First-principles data

| Compound | Symmetry | System | measured | Theory | Mean atomic volume [Å^3/atom] |
|---|---|---|---|---|---|
| BaMnAu2 | P4/mmm | +1% biaxial strain in the (110) plane | - | PBEsol | 22.3 |
| Ti<sub>2</sub>Ru<sub>4</sub>PtAl<sub>3</sub> | R3m | [0001] axis strained uniaxially by -1.5% | - | r2SCAN | 13.8 |
| PbTiO2S | Amm2 | at 4 GPa | - | PBE | 15.6 |
| BaSrTi<sub>2</sub>O<sub>6</sub> | Pmm2 | - | - | MACE-MPA-0+D3(BJ) (machine-learned potential) | 12.5 |
| CoNi<sub>3</sub>Si<sub>8</sub> | Cmmm | - | - | MACE-MPA-0 (machine-learned potential) | 13.3 |
| HgZnSeTe | R3m | - | - | TPSS | 29.5 |
| hcp Mg | P6<sub>3</sub>/mmc | - | volume = 23.24 Å³/atom (diffraction) | PBE | 22.8 |
| ordered GaP<sub>0.75</sub>Sb<sub>0.25</sub> | Amm2 | [100] axis strained uniaxially by +1.5% | - | PET-OMAD-S (machine-learned potential) | 22.2 |
| monoclinic Na<sub>2</sub>CO<sub>3</sub> | - | (001) plane strained biaxially by +2.4% | unstrained Na2CO3 (C2/m): volume = 11.56 Å³/atom (295 K, diffraction) | LDA | 10.9 |
| CrFeV2O8 | C2/m | - | - | PBE+U | 12.6 |
| RbKCrO<sub>3</sub> | Cmce | - | - | PBE+U | 18.9 |
| CsKHCl | P4mm | [001] axis strained uniaxially by +2.4% | - | SevenNet-l3i5 (machine-learned potential) | 34.6 |
| K<sub>2</sub>AuBiI<sub>6</sub> | Fm-3m | - | - | PBEsol | 41.5 |
| ZrHfInC | P-6m2 | - | - | PBEsol | 17.5 |
| BiSbSeTe2 | Cm | +3% biaxial strain in the (001) plane | - | PBE+D3(BJ) | 32.2 |
| cubic perovskite CaHfO<sub>3</sub> | - | at p = 6 GPa | - | PBE | 13.5 |